C8H7ClO2Ru (#2), biaxially strained by +2% in the (001) plane / rVV10 (remark: doubtful: the cell isn't fully relaxed) / volume per atom: 11.8 Å³/atom
strontium molybdenum trioxide (SrMoO3) (#74), +0.75% [001] uniaxial strain / DFT-r2SCAN / volume per atom: 12.6 Å³/atom
Ti2FeRuCo2Al2 (#115) / DFT-r2SCAN / volume per atom: 12.5 Å³/atom
SrLi6F8 (#148) / DFT-r2SCAN / volume per atom: 10.5 Å³/atom
Hf2SiPTe2 (P-4m2) / DFT (LDA) / volume per atom: 21.0 Å³/atom
AZTS (Ag2ZnSnS4) (#112) / PET-OMat-S (machine-learned potential) / volume per atom: 23.6 Å³/atom
Hf2PdSi2 (#12) / SOGGA11 / volume per atom: 17.2 Å³/atom
ordered Ge0.3Si0.7 (#8) / GFN1-xTB (tight binding) / volume per atom: 22.7 Å³/atom
TaW5 (#12) / DFT-HSE06 / volume per atom: 16.1 Å³/atom
K3NiO2 (#136) / mBEEF / volume per atom: 21.9 Å³/atom [lab value: K3NiO2 (P41212): volume 21.34 Å³/atom (diffraction)]
titanium trisulphide (TiS3) (#63) / r2SCAN+D3(BJ) / volume per atom: 18.7 Å³/atom [lab value: TiS3 (P21/m): volume 18.12 Å³/atom (293 K, diffraction)]
Pb4Si3 (#160) / SevenNet-0 (machine-learned potential) / volume per atom: 32.2 Å³/atom